Experiment gives SrTe (Fm-3m) a smallest direct gap of 3.6 eV (optical spectroscopy). We ran r2SCAN meta-GGA on rock salt SrTe and found that its theoretical least direct gap is 2.90 eV.
Measurements on V2O5 (Pmmn) find a smallest direct gap of 2.3 eV (powder, diffuse reflectance). We ran HSE06 hybrid DFT on V₂O₅ (Cc, monoclinic) and found that its theoretical least direct gap is 3.15 eV.
When CuCrS₂ (P6₃mc, hexagonal) is calculated with HSE06, on the structure from r2SCAN+rVV10, of the electrons alone, at long wavelengths, the refractive index is 3.136 and the birefringence is 0.176.
We ran r2SCAN+rVV10 on the (112) surface of AgCl2 (I41/amd) and found that its work function is 6.96 eV.
When LaAl₃O₆ (C2/m, monoclinic) is calculated with r2SCAN meta-GGA, the magnetic moment is 0.00 μB/atom.
When the (40-1) surface of TlGa3O6 (Cm) is calculated with r2SCAN meta-GGA (remark: perhaps lowered by a distortion), the surface energy is 0.82 J/m2.
We ran r2SCAN meta-GGA on Ra₂PbTiO₆(311) surface (Fm3̄m, cubic) and found that its surface energy is 1.11 J/m2.
We ran phonons alone in r2SCAN, at 300 K on TaWB₂ (I4̄m2, tetragonal) and found that its mean free path of electrons at 300 K in r2SCAN is 8.5 nm.